Simulation summary

HSE06 run on rhombohedral Mo2NbO11Ta in #160 finished: theoretical Eg (direct) = 3.749 eV
HSE06@PBE run on tetragonal silicon(IV) sulfide in #122 finished: theoretical Eg (direct) = 4.423 eV
MS2 run on rhombohedral Al3GaO6 in #146 finished: theoretical Eg (direct) = 5.269 eV [observed: Al3GaO6 (alloy, R-3c): band gap 7.88 eV (film, XPS energy-loss onset)]
PBEsol run on cubic Br6CdCs2Pb in #225 finished: theoretical Eg (direct) = 2.499 eV
HSE06 run on monoclinic AsGa2P in #8 finished: theoretical Eg (direct) = 2.007 eV [observed: GaP0.5As0.5 (alloy, F-43m): smallest direct gap 2.04 eV (polycrystal, 1e+17 carriers per cm³, 300 K, electroreflectance)]
SCAN run on orthorhombic Mg2O6ScTa in #25 finished: theoretical Eg (direct) = 3.106 eV
PBE0@PBE run on SnGeN2 in Ima2, +1% biaxial strain in the (001) plane finished: theoretical Eg (direct) = 2.863 eV
HSEsol run on Sc2Se2Te, sheet (remark: doubtful) finished: theoretical Eg (direct) = 2.309 eV
PBE0 run on monoclinic AlLaO8Ta2 in #3 finished: theoretical Eg (direct) = 6.035 eV
MS2 run on orthorhombic zirconium orthogermanate in #65 finished: theoretical Eg (direct) = 1.719 eV
LDA run on tetragonal zirconium disulphide in #141 (remark: doubtful: the gap is so narrow that the bands may be crossed or inverted) finished: theoretical Eg (direct) = 0.399 eV
HSE06@PBE run on rhombohedral ClCs3I3Rb in #166, -1% (10-10) biaxial strain finished: theoretical Eg (direct) = 4.710 eV